DD-RSH-CAM predicts that ordered W₀.₅Mo₀.₅Se₁.₅Te₀.₅ (Pmm2, no. 25) has a calculated widest DOS gap near the Fermi level E_F of 0.981 eV and a calculated energy separation between the highest filled and lowest empty states of 0.981 eV.

r²SCAN gives substitutional Cs on the Rb site in RbTlIn₂Cl₄ (P2/m, no. 10) (on 1 of 4 sublattice sites) (remark: doubtful: the cells may differ in a second way, such as a distortion that only some of them made, so their differences needn't come from the stated change) a calculated widest DOS gap near the Fermi level E_F of 2.470 eV and a calculated energy separation between the highest filled and lowest empty states of 2.470 eV.

HISS predicts that a neutral O vacancy (next to 1 Cd, 2 Mg and 3 Zn) in MgCdZn2O4 (P2/m) (32-atom cell) has a calculated widest DOS gap near the Fermi level E_F of 2.555 eV and a calculated energy separation between the highest filled and lowest empty states of 2.555 eV.

r²SCAN gives substitutional B on the Sn site in scrutinyite-type stannic oxide (on 1 of 8 sublattice sites) a calculated widest DOS gap near the Fermi level E_F of 0.832 eV and a calculated energy separation between the highest filled and lowest empty states of 0.832 eV. Experiment gives SnO2 (Pbcn) a band gap of 3.74 eV (film, optical transmission).

HSE06 gives a neutral Tl-site vacancy (6-fold site) in Tl₅Se₂I (I4/mcm, no. 140) (32 atoms/cell) a calculated widest DOS gap near the Fermi level E_F of 1.148 eV and a calculated energy separation between the highest filled and lowest empty states of 0.000 eV.

HSE06 predicts that Ge substituting for P (site 2 of 2) in Al3PSb2 (P3m1) (1 in 8) has a calculated widest DOS gap near the Fermi level E_F of 1.019 eV and a calculated energy separation between the highest filled and lowest empty states of 0.000 eV.

DSH gives CsTlI₄ (P2₁/c, no. 14) (remark: doubtful) a calculated widest DOS gap near the Fermi level E_F of 3.009 eV.

HSE06 predicts that substitutional Ca on the Cd site in cadmium diarsenide (CdAs₂) (I4₁22, no. 98) (on 1 of 16 sublattice sites) has a calculated widest DOS gap near the Fermi level E_F of 1.025 eV and a calculated energy separation between the highest filled and lowest empty states of 1.025 eV. Experiment gives undoped CdAs2 (I4122) a band gap of 1.0 eV (298 K).